First-principles data

tetragonal FeRh₂Pb (I4/mmm, #139) by GAM => net moment 1.02 μB per atom
IrPdO4 (Cmmm), +2.25% biaxial strain in the (001) plane by M06-SX => net moment 0.18 μB per atom
CoPt3 (Pm-3m) by v2-sregTM => net moment 0.77 μB per atom [expt.: saturation moment per atom 0.61 μB]
FePtNi2 (F222) by DFT-r2SCAN => net moment 1.25 μB per atom
monoclinic TiVS₄ (P2/m, #10) by r²SCAN+D3(BJ) => net moment 0.17 μB per atom
NiAu (P4/nmm) by WC => net moment 0.26 μB per atom
hexagonal FePb (P6/mmm, #191) by DFT-r2SCAN => net moment 1.35 μB per atom
VMn2Al (Fm-3m) by BLYP (remark: doubtful) => net moment 0.52 μB per atom [expt.: saturation moment per atom 0.475 μB (4.2 K, magnetisation)]
tetragonal Co₄Si (I4/m, #87), -0.5% uniaxial strain along [001] by DFT-r2SCAN => net moment 1.28 μB per atom
cubic MgYNiCu (F4̄3m, #216), on the lattice of MgScNiCu by DFT-PBEsol => net moment 0.00 μB per atom
CdI2-type VI₂ (P3̄m1, #164) by LDA+U => net moment 1.00 μB per atom
ScVO2Cl2 (Pmm2) by HSE12 => net moment 0.33 μB per atom